Calculated properties

GGA-PBEsol gives Cd4SSe2Te (P4mm, tetragonal) (remark: without LO-TO splitting) a highest-frequency Γ mode without LO–TO splitting of 234 cm⁻¹.

r2SCAN+D3(BJ) gives MgAg2SiS4 (I-42m, tetragonal) (remark: without LO-TO splitting) a highest-frequency Γ mode without LO–TO splitting of 513 cm⁻¹.

r²SCAN predicts that Ag2GaBSSe3 (P1, triclinic) (remark: without LO-TO splitting) has a highest-frequency Γ mode without LO–TO splitting of 596 cm⁻¹.

PET-OMat-S (machine-learned potential) predicts that SnWO5 (Cm, monoclinic) (remark: doubtful; without LO-TO splitting) has a highest-frequency Γ mode without LO–TO splitting of 862 cm⁻¹.

r²SCAN gives manganese aluminium boride MAB phase (Cmmm, orthorhombic) (+2% (001) biaxial strain) (remark: without LO-TO splitting) a highest-frequency Γ mode without LO–TO splitting of 869 cm⁻¹.

BEEF-vdW predicts that YAuSTe (R-3m, rhombohedral) (remark: without LO-TO splitting) has a highest-frequency Γ mode without LO–TO splitting of 268 cm⁻¹.

GGA-PBEsol predicts that Hf2Al (P-62m, hexagonal) (fixed Ti2Al cell) (remark: without LO-TO splitting) has a highest-frequency Γ mode without LO–TO splitting of 403 cm⁻¹.

HSE gives Ca3GaO (Pm-3m, cubic) ((001) in-plane biaxial strain of +1.6%, no out-of-plane cell relaxation) (remark: without LO-TO splitting) a highest-frequency Γ mode without LO–TO splitting of 291 cm⁻¹.

HSE gives LaFeF6 (Fm-3m, cubic) (+0.8% (110) biaxial strain) (remark: without LO-TO splitting) a highest-frequency Γ mode without LO–TO splitting of 602 cm⁻¹.

PET-OMat-S (machine-learned potential) gives Ba2Te2SeS (P1, triclinic) (-2.4% (001) biaxial strain) (remark: without LO-TO splitting) a highest-frequency Γ mode without LO–TO splitting of 283 cm⁻¹.

rVV10 predicts that NbWSe2Te2 (P-6m2) (remark: without LO-TO splitting) has a highest-frequency Γ mode without LO–TO splitting of 268 cm⁻¹.

HSE predicts that NaCdIrH6 (F-43m, cubic) (remark: without LO-TO splitting) has a highest-frequency Γ mode without LO–TO splitting of 2146 cm⁻¹.

MACE-MPA-0 (machine-learned potential) gives LaAuS2 (C2/m, monoclinic) (remark: without LO-TO splitting) a highest-frequency Γ mode without LO–TO splitting of 361 cm⁻¹.

PET-OMat-S (machine-learned potential) gives Li3Ga (Fm-3m) (remark: without LO-TO splitting) a highest-frequency Γ mode without LO–TO splitting of 377 cm⁻¹.

HSEsol gives NbCu2 (I4/mmm, tetragonal) (remark: without LO-TO splitting) a highest-frequency Γ mode without LO–TO splitting of 226 cm⁻¹.

Measurements on unstrained MgAl2O4 (cubic spinel, Fd-3m) find a highest zone-centre phonon of 768 cm⁻¹ (single crystal, confocal Raman). r²SCAN gives MgAl2O4 (magnesium aluminum oxide) (Cmcm, orthorhombic) (uniaxial [001] strain of +1%, laterally clamped) (remark: without LO-TO splitting) a highest-frequency Γ mode without LO–TO splitting of 789 cm⁻¹.

GGA-PBEsol gives MgNaAgSnS4 (I-4, tetragonal) (uniaxially strained by +2.4% along [001]) (remark: without LO-TO splitting) a highest-frequency Γ mode without LO–TO splitting of 343 cm⁻¹.

N12 predicts that SnGe6Si (P3m1, trigonal) (remark: without LO-TO splitting) has a highest-frequency Γ mode without LO–TO splitting of 361 cm⁻¹.

SevenNet-l3i5 (machine-learned potential) predicts that NbAuAl (P6_3/mmc, hexagonal) (remark: without LO-TO splitting) has a highest-frequency Γ mode without LO–TO splitting of 266 cm⁻¹.

GGA-PBEsol predicts that KBaHgSb (F-43m, cubic) (remark: without LO-TO splitting) has a highest-frequency Γ mode without LO–TO splitting of 125 cm⁻¹.

r²SCAN predicts that SnSi3Ge4 (R3m, rhombohedral) (remark: without LO-TO splitting) has a highest-frequency Γ mode without LO–TO splitting of 404 cm⁻¹.

GGA-PBEsol predicts that MoSi2-type Ti2Pd (I4/mmm, tetragonal) (-1.5% (110) biaxial strain) (remark: without LO-TO splitting) has a highest-frequency Γ mode without LO–TO splitting of 326 cm⁻¹.

r²SCAN predicts that SrAu2GeS2Se2 (C2, monoclinic) (fixed SrAg2GeS2Se2 cell) (remark: without LO-TO splitting) has a highest-frequency Γ mode without LO–TO splitting of 371 cm⁻¹.

Measurements on unstrained Ni2SiO4 (Fd-3m) find a highest zone-centre phonon of 848 cm⁻¹ (Raman). HSE gives Ni2SiO4 (nickel(II) orthosilicate) (Fd-3m, cubic) (-0.8% (110) biaxial strain) (remark: without LO-TO splitting) a highest-frequency Γ mode without LO–TO splitting of 855 cm⁻¹.